Calculated properties

revTPSS run on galena (PbS) (space group Fm-3m) finished: calculated band gap = 0.39 eV; vs experimental value: band gap 0.41 eV (powder, diffuse reflectance)